{"compound": "trigonal Co3 La2", "space_group": "P-3m1, trigonal", "method": "r2SCAN+rVV10", "plasma frequency [eV]": 3.09, "rms Fermi velocity [×10⁵ m/s]": 3.53, "resistivity times mean free path [×10⁻¹⁶ Ω m²]": 20.7, "lowest plasma frequency [eV]": 1.58, "highest plasma frequency [eV]": 3.62, "resistivity times mean free path along best axis [×10⁻¹⁶ Ω m²]": 15.5}
{"compound": "monoclinic Al2 Sb4 Sr3", "space_group": "C2/m, monoclinic", "method": "r2SCAN+rVV10", "mean Bader charge (Sr) [e]": 1.42, "mean Bader charge (Al) [e]": 1.60, "mean Bader charge (Sb) [e]": -1.86}
{"compound": "orthorhombic Ga1 Nb1 Si1", "space_group": "Cmcm, orthorhombic", "method": "DFT-r2SCAN", "mean interband ε2 from 800 to 2500 nm": 14}
{"compound": "monoclinic Cu2 S1 Se1 Te1 Zr1", "space_group": "C2/m, monoclinic", "method": "DFT-r2SCAN", "energy of formation [eV per atom]": -0.85}
{"compound": "rhombohedral Mg3 Ni5 O8", "space_group": "R-3m, rhombohedral", "method": "r2SCAN+U shifted to the HSE06 gap", "onset of direct absorption at 1 per μm [eV]": 4.94, "calculated onset above band gap [eV]": 0.30, "onset of direct absorption at 10 per μm [eV]": 5.14, "direct absorption at 589 nm [per μm]": 0.00, "efficiency of an ideal solar cell 0.5 μm thick by direct absorption [%]": 0.0}
{"compound": "trigonal Fr1 O8 Se2 Sm1", "space_group": "P-3, trigonal", "method": "r2SCAN shifted to the HSE06 gap", "refractive index at long wavelengths": 1.62, "electronic permittivity": 2.61, "refractive index at 589 nm": 1.63, "birefringence at long wavelengths": 0.022, "birefringence at 589 nm": 0.023, "Abbe number": 54}
{"compound": "trigonal Cl9 K1 W3", "space_group": "P-31m, trigonal", "method": "r2SCAN+U", "electron mass (in the ab plane) [m_e]": 18, "electron mass (along c) [m_e]": 9.4}
{"compound": "tetragonal Bi4 Cl3 I1 O4", "space_group": "P4mm, tetragonal", "observed": "Bi4 Cl3 I1 O4 (alloy, P4/nmm): band gap 2.24 eV (optical absorption edge)", "method": "r2SCAN+rVV10", "calculated least direct gap with spin-orbit coupling [eV]": 1.82}